Computed values

Compound  Space group  Case  experimental value  Theory  Remark  Result
rock-salt NbC  Fm-3m  neutral Nb vacancy, 32-atom cell  -  r²SCAN  -  mean outward relaxation of the nearest neighbours around the defect 0.025 Å; largest atomic shift in the host crystal 0.068 Å
TiNb₂Mo₄  Cm  Hf atom occupying a Nb lattice site (Hf(Nb)) (14-fold site), 1-in-8 replacement  -  r2SCAN+SOC  -  D(E) averaged from about 0.4 eV below to about 0.4 eV above EF 0.797 states/eV per atom
molybdic oxide-II  -  N atom occupying an O lattice site (N(O)) (site 2 of 3), 1-in-24 replacement  -  LDA  -  net magnetic moment of the simulation cell (spin only) 1 μB; largest on-site spin moment 0.764 μB
ordered Ga₀.₄Al₀.₆Sb (112̄0)  Cm  8.7 Å thin film  -  PBEsol  -  ionization potential (IP) 4.76 eV
ordered GaTe₀.₅Se₀.₅  P3m1  2D form, 3 layers thick  GaTe0.5Se0.5 (alloy, monoclinic, C2/m): band gap = 1.8 eV (nanostructure, photoluminescence)  HSE06@PBE  -  calculated min. direct gap 1.397 eV
diamond (carbon)  -  (111) surface plane, 6.2-Å-thick slab passivated with hydrogen  bulk C (diamond, Fd-3m): band gap = 5.4 eV (300 K)  PBEsol  -  calculated electronic band gap 2.92 eV
molybdenum mononitride (MoN)  P6₃/mmc  W atom occupying a Mo lattice site (W(Mo)) (site 1 of 2), 1-in-16 replacement  -  r²SCAN  doubtful: it includes the strain energy of another functional's geometry  energy of substitution 0.24 eV
HfZrNbN3  I4mm  (110) surface, 6.7 Å film  -  PET-OMat-S (machine-learned potential)  -  γ_surf 1.15 J m⁻²
ordered Ni₂Ge₀.₅Si₀.₅  Pmn2₁  -  -  PBEsol  -  a-axis lattice constant 3.741 Å; b-axis length 4.996 Å; length of lattice vector c 7.088 Å; density 8.410 g/cm3; average nearest-neighbor distance 2.324 Å; shortest interatomic distance d_min 2.299 Å
ordered Hf₀.₅Ti₀.₅GeSi  F222  -  -  PBEsol  doubtful: it includes the strain energy of another functional's geometry  ΔEf -0.54 eV atom⁻¹
Sc6GaB2Al3N12  P31m  -  -  SevenNet-0 (machine-learned potential)  -  ΔEf -1.19 eV atom⁻¹
rhombohedral boron nitride  -  neutral N monovacancy (V(N)), supercell size: 32 atoms  -  rev-vdW-DF2  -  mean outward relaxation of the nearest neighbours around the defect -0.099 Å; largest atomic shift in the host crystal 0.099 Å
ordered Ta₀.₅Nb₀.₅SiC₂  P4̄2m  -  -  PET-OMat-S (machine-learned potential)  -  formation energy referenced to the P4̄m2 phases of NbSiC₂ and TaSiC₂ 1.547 meV/atom
TiZrCN  P4mm  -  -  SevenNet-0 (machine-learned potential)  -  bulk modulus 241 GPa
ZrSn₃Se₈  P3̄m1  I atom occupying a Se lattice site (I(Se)) (next to 3 Sn), x_I = 12.5%  -  r2SCAN+D3(BJ)  -  a-axis lattice constant 7.758 Å; length of lattice vector c 6.464 Å; average of the 3 shortest interatomic distances from the doping site 3.064 Å; change in average atomic volume 7.089 %
KMgBi (100)  P4/nmm  12.2 Å thin film  -  r2SCAN+rVV10  -  EA 2.94 eV
CdHg4S5  Imm2  (100) surface, 4.2 Å film  -  PBEsol  -  γ_surf 0.22 J m⁻²
ordered Hg₀.₅Cd₀.₅Se₀.₅Te₀.₅  R3m  neutral Hg monovacancy (V(Hg)), supercell size: 28 atoms  -  rVV10  -  calculated occupied-unoccupied gap 0.000 eV
LiC  Immm  Ca atom occupying a Li lattice site (Ca(Li)), -1% (001) epitaxial strain, dopant fraction 1/32  -  WC  doubtful: it includes the strain energy of another functional's geometry  energy of substitution 0.80 eV
Pb5Sb  R32  (10-10) surface, 3.4 Å film  -  PBEsol  -  average nearest-neighbor distance 3.203 Å; slab thickness d between the centres of the outermost atoms 1.716 Å; shortest interatomic distance d_min 3.068 Å
ordered Hf₀.₅Zr₀.₅SeTe  P2/m  Sb atom occupying a Te lattice site (Sb(Te)), x_Sb = 25%  -  r²SCAN  -  D(E) averaged from about 0.4 eV below to about 0.4 eV above EF 0.271 states/eV per atom
niobia (Nb₂O₅)  Pmmn  (010) surface plane, 6.4 Å thin film  Nb2O5 (phase not stated): ionisation energy = 7.79 eV  r²SCAN  -  ionization potential (IP) 6.08 eV
ordered Ba₀.₇₅Sr₀.₂₅ZrO₃  Im3̄m  -  -  SevenNet-0+D3(BJ) (machine-learned potential)  doubtful: the cell and its end members may not have kept one structure  formation energy referenced to the Pm3̄m phases of BaZrO₃ and SrZrO₃ 0.212 meV/atom
ordered AlP₀.₆As₀.₄ (100)  Imm2  3.9 Å thin film  -  r²SCAN  -  EA 3.66 eV
MgCd₂Zn₃O₆  P31m  -  -  LDA  -  calculated electronic band gap 0.56 eV
BeCdSn2P4  I-4  -  -  PBE  -  bulk modulus 65 GPa
Cu3Au-type Au₃Li  -  Pd atom occupying a Li lattice site (Pd(Li)), x_Pd = 12.5%  -  revPBE  doubtful  D(E) averaged from about 0.4 eV below to about 0.4 eV above EF 0.284 states/eV per atom
molybdenum(IV) sulfide (MoS₂)  -  2D form  -  HSE06  -  ionization potential (IP) 6.43 eV
CuPt-ordered Ga2AsSb  R3m  Ge substituting for As, 1 in 7  -  PBE+D3(BJ)  -  D(E) averaged from about 0.4 eV below to about 0.4 eV above EF 0.132 states/eV per atom
europium hexaboride (EuB₆)  Pm3̄m  neutral B interstitial (Bᵢ), in the europium-rich limit, using a cell of 28 atoms  -  SevenNet-l3i5 (machine-learned potential)  -  E_form 3.28 eV
In₂GaP₂Sb (112̄0)  P3m1  4.3 Å thin film  -  PBEsol  -  EA 3.60 eV
LaCu₂Si₂ (100)  I4/mmm  6.2 Å thin film  -  r²SCAN  doubtful  D(E) averaged from about 0.2 eV below to about 0.2 eV above EF 0.563 states/eV per atom